Simulation summary

Compound & Space group & Case & measured & Method & Remark & Theoretical VBM–CBM gap [eV] \\
\hline
Sc2Pd2HgAu & Amm2 & - & - & HSE12s & - & 0.00 \\
rock-salt MgSe & Fm-3m & +5.4% shear strain between [110] and [001] & unstrained MgSe (zinc blende, F-43m): band gap 4.05 eV (300 K) & HSE06 hybrid DFT & - & 2.35 \\
ZrOSe & P4/nmm, No. 129 & cell parameters taken from ZrOS & - & TASK & - & 1.01 \\
ZrSc2Pt3Pd3In3 & Imm2 & -2% biaxial strain in the (100) plane & - & HISS & - & 0.00 \\
TiRhCo2 & I4/mmm, No. 139 & at 4.5 GPa & - & r2SCAN+SOC & - & 0.00 \\
GeSi7 & Cmm2 & on the lattice of SnSi7 & - & GFN1-xTB (tight binding) & - & 0.15 \\
RhPtNi2Cu4 & Fmm2 & - & - & HSE06 hybrid DFT & - & 0.00 \\
Cr3Si-type Mo3Sn & - & - & - & HSE06 hybrid DFT & - & 0.00 \\
Fe3Ni & P63/mmc & - & - & r2SCAN meta-GGA & not the ground state & 0.00 \\
RbLuSe2 & R-3m, No. 166 & - & - & DFT (PBEsol) & - & 1.75 \\
Ca2MnO3 & P-3m1 & - & - & PBEsol+DMFT & - & 4.83 \\
SrMgCu2Ga2 & P-3m1, No. 164 & - & - & HSE06 hybrid DFT & - & 0.00 \\
SnGeS4 & I-4, No. 82 & (100) plane strained biaxially by +3% & - & DFT-LDA & - & 1.74 \\
CoAsO4 & C2/m, No. 12 & under biaxial strain of +2.4% in the (100) plane, other dimensions fixed & - & HSE06+D3(BJ) & - & 4.06 \\
Ba2BeN2 & I4/mmm, No. 139 & - & - & DFT-LDA & - & 0.59 \\
niobium(II) oxide & Pm-3m, No. 221 & (110) plane strained biaxially by +3% & unstrained NbO (Pm-3m): band gap 0 eV (a metal, no gap) & HSEsol+SOC & - & 0.00 \\
WV2Cr & P4mm, No. 99 & - & - & r2SCAN meta-GGA & - & 0.00 \\
ScTa5 & P-62m & - & - & vdW-DF & - & 0.00 \\
Ga2B2P3Sb & R3m, No. 160 & - & - & AM05 & - & 0.58 \\
SrCaGe2Se4 & P2/m, No. 10 & (001) plane strained biaxially by +1.2% & - & DD-r2SCANH & - & 2.06 \\
indium monoantimonide & Cmcm, No. 63 & (010) plane strained biaxially by +1.2% & unstrained InSb (sphalerite, F-43m): band gap 0.18 eV (at Γ) & HSE06 hybrid DFT & - & 0.00 \\
LaCoAl5 & P4/mmm & - & - & PBEsol+DMFT & - & 0.00 \\
cadmium metastannate & P2_1/m, No. 11 & -2.25% strain along [010], no Poisson relaxation & unstrained CdSnO3 (Pnma): optical gap 3.0 eV (at an unstated temperature) & DFT-LDA & - & 0.84 \\
Hg4SiGe3 & R3m, No. 160 & - & - & r2SCAN+SOC & - & 0.00 \\